Simulation summary

Compound & Space group & Case & Method & Remark & Result & experiment \\
\hline
LaOH & P4/nmm & As substituting for O, 1 in 8 & r2SCAN & doubtful & M$_{tot}$ per cell 1 μ_B & - \\
VMo3N4 & P-3m1 & neutral Mo vacancy (site 1 of 2), 32-atom cell, from the pure elements & PBEsol & - & E$_{form}$ 2.07 eV & - \\
L10 NiCo & P4/mmm & (1 1 0)-oriented surface, d$_{slab}$ = 3.4 Å & EAM (force field) & - & surface energy 3.03 J/m^2 & - \\
PbMg$_{4}$P$_{2}$As$_{2}$ & P4/mmm & neutral vacancy on the phosphorus sublattice, 36-atom cell, chemical potentials of the pure elements & r2SCAN & doubtful: the cells may differ in a second way, such as a distortion that only some of them made, so their differences needn't come from the stated change & E$_{form}$ -0.50 eV & - \\
WGe2 & I4/mmm & - & PBE & - & lattice constant a 3.341 Å; cell parameter along the c axis 8.288 Å; ρ$_{calc}$ 11.81 g/cm^3; mean nearest-neighbour distance 2.703 Å; minimum distance between any two atoms 2.695 Å & a = 3.32, c = 8.192 Å (powder, diffraction), density 12.1 g/cm³ (MoSi2 type, X-ray density, Ge-rich limit of homogeneity range, X-ray powder diffraction) \\
zirconium monogermanide & P6$_{3}$/mmc & (10$\bar{1}$0)-oriented surface, d$_{slab}$ = 13.2 Å & PBE & - & surface energy 1.14 J/m^2 & - \\
wurtzite InAs & P63mc & - & SevenNet-l3i5 (machine-learned potential) & - & ΔH$_{f}$ -0.24 eV atom⁻¹ & InAs (zincblende, F-43m): formation enthalpy -57.7 kJ/mol (300 K) \\
beta-tungsten monoboride & - & neutral carbon interstitial, 28-site supercell & PBEsol & - & maximum host-atom displacement Δr$_{max}$ 0.534 Å & - \\